DFT results

## SnAg4Se2S2 in P-42_1m
PBEsol results
formation energy: -0.05 eV per atom

## L21 Co2MnGe
SevenNet-0 (machine-learned potential) results
volume: 11.8 Å³ per atom

## ZrTiCo2P2 in P-4m2
PET-OMat-S+D3(BJ) (machine-learned potential) results
formation energy: -1.05 eV per atom

## ordered Ge0.5Si0.5O2 in Pmn2_1, +1.5% shear, axes [001] and [100]
LDA results
hole mass (harmonic mean over directions): 1.260 m_e

## hexagonal HfB2, under uniaxial strain of +3% in the [0001] direction, other dimensions fixed
r2SCAN results
density of states within about 0.2 eV of the Fermi level: 0.092 states/eV per atom
energy relative to the unstrained cell: 11.43 meV/atom
uniaxial stress, positive in tension: 12.93 GPa

## Pt3Zn2Al in P4/mmm
PBE results
remark: doubtful: the k-mesh, or the interpolation on it, may be too coarse
density of states within about 0.2 eV of the Fermi level: 0.236 states/eV per atom

## Ga3P2As in Cm, ordered Imm2 structure
HSE06@PBE results
theoretical band gap: 2.07 eV

## MgS in P6_3mc, (0001) biaxial strain, ε_∥ = +3%, ε_⊥ = 0
r2SCAN+D4 results
electron effective mass: 0.27 electron masses

## SnTi2PbS6 in P4/mmm
PBEsol results
volume: 20.7 Å³ per atom

## GeBiSbSe4, atomically thin sheet, +1.2% in-plane biaxial strain
PBE results
theoretical band gap: 0.00 eV

## MgSiN2 in R3m
PBE results
remark: without LO-TO splitting
highest zone-center phonon: 1031 cm⁻¹
experiment: MgSiN2 (wurtzite-derived orthorhombic, Pna21): highest zone-centre phonon = 1026 cm⁻¹ (powder, Raman)

## TiSiO4 in F-43m
PW91 results
electron effective mass: 3.89 electron masses

## ordered Cd0.25Zn0.75S0.25Se0.75 in R3m, -2% [1-100] uniaxial strain
r2SCAN results
lattice constant c: 9.968 Å
density: 5.178 g/cm³
mean distance to the nearest neighbour: 2.416 Å
shortest distance from Zn to its first shell of neighbours: 2.361 Å
longest distance from Zn to its first shell of neighbours: 2.468 Å
mean transverse strain: 0.658 %

## SnSi7 in Amm2, +1% biaxial strain in the (001) plane
LAK results
energy relative to the unstrained cell: 2.301 meV/atom
mean in-plane stress, positive in tension: 1.651 GPa

## AlN in F-43m
HSE06@PBE results
theoretical smallest direct gap: 5.353 eV
experiment: AlN (F-43m): smallest direct gap = 5.93 eV (film, spectroscopic ellipsometry)

## hexagonal diamond Si in P63/mmc, +1.6% uniaxial strain along [0001]
HSE06 results
theoretical band gap: 1.08 eV
experiment: unstrained Si (4H, P63/mmc): optical gap = 1.2 eV (single crystal)

## Hf2Zr3VN6 in C2
MACE-MPA-0 (machine-learned potential) results
lowest optical phonon at the zone centre (negative if imaginary): 53.53 cm⁻¹

## Cd2SnSeTe2 in Imm2
SevenNet-0 (machine-learned potential) results
formation energy: -0.37 eV per atom

## BaSr2Sn3O9 in P4/mmm, on the lattice of BaSr2Ti3O9
r2SCAN+rVV10 results
remark: doubtful
hole mass (harmonic mean over directions): 1.054 m_e

## Au2Br3 in R-3c
PBEsol results
density: 8.367 g/cm³
mean distance to the nearest neighbour: 2.732 Å
lattice constant a: 6.893 Å
lattice constant c: 18.34 Å
mean distance from the Au site to its 6 nearest neighbours: 2.757 Å

## Mg3O2Se in P-3m1, fixed Mg3O2S cell
PBE results
remark: doubtful: differences from other cells or methods may come from unequal k-meshes, smearings or other settings
elastic constant C44: 85.85 GPa
Poisson's ratio (Hill average): 0.282
longitudinal speed of sound in a polycrystal: 7.357 km/s
transverse speed of sound in a polycrystal: 4.052 km/s
elastic Debye temperature: 584.9 K

## InN in P-6m2
GFN1-xTB (tight binding) results
remark: doubtful: the cell is unstable against strain in DFT
bulk modulus: 108 GPa
experiment: InN (wurtzite, P63mc): bulk modulus = 125.5 GPa (X-ray diffraction)

## Pt5HgP in P4/mmm, +3.6% biaxial strain in the (001) plane, other dimensions held
SevenNet-l3i5 (machine-learned potential) results
energy relative to the unstrained cell: 52.02 meV/atom
mean in-plane stress, positive in tension: 12.77 GPa

## CrLiAsI in P3m1
PBEsol+U results
remark: without LO-TO splitting
highest zone-center phonon: 319 cm⁻¹

## SrPbTi2O6 in P4/mmm, -0.75% biaxial strain in the (001) plane
PBE results
volume: 12.2 Å³ per atom

## HP3-SiS2
PET-OMAD-S+D3(BJ) (machine-learned potential) results
energy relative to the Ibam structure: -16.01 meV/atom

## cubic WC, -0.5% biaxial strain parallel to (110)
PBE results
remark: without LO-TO splitting
highest zone-center phonon: 428 cm⁻¹

## Ni3Li3TeO8 in R-3m, -2.4% biaxial strain parallel to (0001)
PBEsol results
volume: 9.4 Å³ per atom

## Co2Ni3Si10 in R-3m
PBE results
remark: doubtful: it includes the strain energy of another functional's geometry
formation energy: -0.41 eV per atom

## ordered In0.75Ga0.25P0.5As0.5 in Cm, under uniaxial strain of +1% in the [010] direction, other dimensions fixed
PBEsol results
energy relative to the unstrained cell: 0.837 meV/atom
uniaxial stress, positive in tension: 1.105 GPa

## Na2Sb2O3S3 in R3
SevenNet-l3i5 (machine-learned potential) results
volume: 19.4 Å³ per atom

## LaLuAl2O6 in R32
r2SCAN results
electron effective mass: 1.48 electron masses